formula & space group & system & measured & method & remark & calculated band gap E$_g$ [eV] \\
\hline
TaNb$_2$WSe$_8$ & Pmm2 & - & - & rev-vdW-DF2 & - & 0.0 \\
C$_{12}$H$_8$N$_2$O$_4$ & P-1 & pressurized to 1 GPa & - & HSEsol & - & 3.4 \\
2H delafossite AgAlO$_2$ & - & +1.2% (11-20) biaxial strain & unstrained AgAlO2 (Pna21): band gap 2.95 eV (powder) & TPSS & - & 1.4 \\
Sc$_4$BiS$_3$ & I4/mmm & - & - & LDA & - & 0.0 \\
tetragonal urea (CH$_4$N$_2$O) & - & - & optical gap 6.18 eV (optical data) & HSE12s & - & 6.8 \\
ordered Mg₀.₂₅Zn₀.₇₅Se₀.₁₂₅S₀.₁₂₅Te₀.₇₅ & Cm, #8 & on the lattice of Cd2Zn6SeSTe6 & - & evGW0@r2SCAN & - & 2.5 \\
WCo$_3$Si$_5$ & I-4m2 & +1.6% (001) biaxial strain & - & HISS+SOC & - & 0.0 \\
FeB4 & Pnnm & -1.5% biaxial strain in the (001) plane & unstrained FeB4 (Pnnm): band gap 0 eV (a metal, no gap) & r2SCAN & - & 0.0 \\
Sc3SbIn2F14 & Imm2 & - & - & N12-SX & - & 5.2 \\
BaAlBr6 & Fm-3m & at 3 GPa & - & MS-B86bl & - & 0.0 \\
Sn$_2$HfSe$_5$S & Cm & - & - & HSEsol & - & 0.8 \\
B4PAsSb2 & Amm2 & - & - & BLYP & - & 0.9 \\
CdZrO$_3$ & R-3 & at the lattice parameters of NiZrO$_3$ & - & HSE12s & - & 5.8 \\
C14H16Cl2N2O6 & P-1 & at 8 GPa & - & HSE06+D3(BJ) & - & 2.3 \\
Pb$_4$Hg$_3$S$_6$Se & R3m & - & - & PBEsol & - & 0.3 \\
C$_7$H$_9$NO$_6$S & P-1 & - & - & rVV10 & - & 3.2 \\
ScGe$_2$ & C2/m & - & ScGe2 (Cmcm): band gap 0 eV (a metal, no gap) & HSE06 & - & 0.0 \\
BaLa2Nb2O9 & I4/mmm & +1% uniaxial strain along [100] & - & PBEsol & - & 1.5 \\
IrPtGe2Si2 & R-3m & +2.4% biaxial strain in the (0001) plane, other dimensions held & - & PBEsol & - & 0.0 \\
Sc$_6$Bi$_2$SbTe$_3$ & C2/m & -1.5% (001) biaxial strain & - & HSE06 & - & 0.0 \\
alpha-TeO$_2$ & P4$_1$2$_1$2 & [001] axis strained uniaxially by +2% & TeO2 (P41212): optical gap 3.69 eV (from a Tauc plot for an indirect gap, at room temperature, by diffuse reflectance, on a powder) & DD-r2SCANH & - & 4.8 \\
BaTa2Se2S4 & Cm & at 0.5 GPa & - & MS-B86bl & - & 1.1 \\
MoNiCuAl & P4mm & - & - & AM05 & - & 0.0 \\
C$_{16}$H$_4$I$_4$P$_4$ & P-1 & pressurized to 1.5 GPa & - & r2SCAN+D3(BJ) & - & 1.1 \\
PbHg$_3$Te$_4$ & P-43m & - & - & r2SCAN0 & - & 1.0 \\
W$_2$SO$_5$ & P4mm & +2.4% [001]/[110] shear strain & - & r2SCAN & - & 0.9 \\
Lu$_2$Si$_2$Se$_7$ & C2/m & - & - & HSE06 & - & 1.4 \\
Ta$_2$Nb$_2$MoP$_5$ & P-6m2 & P-6m2-ordered, unlike-pair fraction 13% & - & r2SCAN & - & 0.0 \\
orthorhombic-I ZrO$_2$ & - & (001) in-plane biaxial strain of +1.6%, no out-of-plane cell relaxation & unstrained ZrO2 (P21/c): band gap 5.5 eV & HSE06 & - & 5.2 \\
Co$_2$OS & Pmmn & - & - & HSE06 & doubtful: a missing or small moment may come from starting with too little spin, or none & 0.0 \\
SiS2 & Fd-3m & - & - & TASK & doubtful: so small a gap may close between the k-points & 0.1 \\
Cs$_2$Rb$_2$TeSe & P2$_1$/m & - & - & HSE06 & - & 2.6 \\